Simulation summary

Task: estimate the r²SCAN result for X1-Lu2SiO5.
Answer: gap slope with pressure 48.1 meV/GPa, calculated gap slope with log volume -5.09 eV and hydrostatic bulk modulus 106 GPa
Experiment gives Lu2SiO5 (C2/c) a bulk modulus of 113 GPa (polycrystal, 295 K, impulse excitation).